First-principles data

| Formula | Symmetry | Case | Method | Remark | Theoretical minimum direct energy gap [eV] | observed |
|---|---|---|---|---|---|---|
| ZrGe3O8 | C222 | +1% biaxial strain in the (001) plane | DFT (PBE) | - | 2.230 | - |
| Ge₃Si₃N₈ | R3 | under biaxial strain of -2.4% in the (0001) plane | PBE+D3(BJ) | - | 3.282 | - |
| Ba2HfZrO6 | Fm-3m | on the lattice of Ba2ZrTiO6 | HSE06 hybrid DFT | - | 5.077 | - |
| BaSrZr₂O₆ | Cmcm | - | HSE06@PBE | - | 5.278 | - |
| MgZnSe₂ | R3̄m | P = 0.5 GPa | HSE06@PBE | doubtful: the step to a band edge, which was taken from another method's bands, may not hold here | 1.467 | - |
| Cs₂CaV₄O₁₂ | P4/mmm | - | r2SCAN meta-GGA | - | 2.823 | - |
| InGa₂Al₂P₅ | Imm2 | -3.6% (010) biaxial strain, out-of-plane dimension fixed | HSE06 hybrid DFT | - | 1.783 | - |
| Li₆NbAsO₈ | P2 | uniaxially strained by +2% along [010] | PBE0@PBE | - | 6.068 | - |
| SiGe | Pmma | -2.4% uniaxial strain along [001], other dimensions held | DFT (PBE) | - | 0.522 | - |
| HgZnSe₂ | P6₃mc | - | HSE06 hybrid DFT | - | 0.455 | - |
| inverse perovskite Ba₃PbO | Pm3̄m | -2.4% (001) biaxial strain, out-of-plane dimension fixed | B3LYP | - | 0.454 | - |
| In2GaAlS6 | R3 | - | DFT (PBE) | - | 0.931 | - |
| cubic perovskite RbGeI₃ | - | - | HSE06@PBE | - | 0.838 | - |
| Pb₂ZrTiO₆ | Pmm2 | uniaxially strained by -1.5% along [010] | PBEsol0 | - | 4.293 | - |
| ScGaN2 | R-3m | - | HSE03 | - | 3.732 | - |
| In₄Se₃S | P3m1 | - | PBE0 | - | 1.769 | - |
| B3 MgO | - | at the lattice parameters of ZnO | PBE0 | - | 5.958 | unstrained MgO (Fm-3m): band gap = 7.67 eV (ground-state structure, not zinc-blende) |
| beta-Mg2P2O7 | C2/m | - | PBE0@PBE | - | 8.441 | - |
| KAgI2 | P-3m1 | - | r2SCAN meta-GGA | - | 2.949 | - |
| In₃GaSe₃S | P3m1 | - | PBE0@PBE | - | 1.721 | - |
| LaNbO₄ | Cmmm | at the lattice parameters of YNbO₄ | DFT (PBEsol) | - | 2.425 | LaNbO4 (C2/c): optical gap = 4.35 eV (from a fit that allows for excitons, at an unstated temperature, by diffuse reflectance, on a powder) |
| ZnSnCl6 | - | sheet | r2SCAN meta-GGA | - | 3.658 | - |
| Zn8S4Se3Te | P3m1 | - | GLLB-SC | - | 0.813 | - |
| orthorhombic SiSe₂ | Ibam | under biaxial strain of +1.5% in the (100) plane | PBEsol+D3(BJ) | - | 1.965 | - |
| YScGa4N6 | Cm | - | GW (G₀W₀@PBEsol) | - | 3.564 | - |
| Sr2AlNbO6 | P4/mmm | -3% biaxial strain in the (100) plane, other dimensions held | rSCAN | - | 1.135 | - |
| HfSSe | Cm | - | HSE06 hybrid DFT | - | 1.598 | - |
| WMoSTe₃ | P3m1 | uniaxially strained by -2% along [112̄0] | HSEsol | - | 1.313 | - |
| HfZrTi₂O₈ | C222 | under biaxial strain of +1% in the (100) plane | DFT (PBEsol) | - | 2.263 | - |
| ScTaO₄ | P2/c | at the lattice parameters of YTaO₄ | DFT (PBE) | - | 3.625 | - |
| GaAlO3 | R3 | - | PBE0@PBE | - | 6.505 | GaAlO3 (alloy, R-3c): band gap = 6.45 eV (film, XPS energy-loss onset) |
| Ta₂O₅ | Pmmn | under biaxial strain of +1.5% in the (001) plane | DFT (PBE) | - | 2.547 | unstrained Ta2O5 (Amm2): band gap = 4.0 eV (powder, diffuse reflectance) |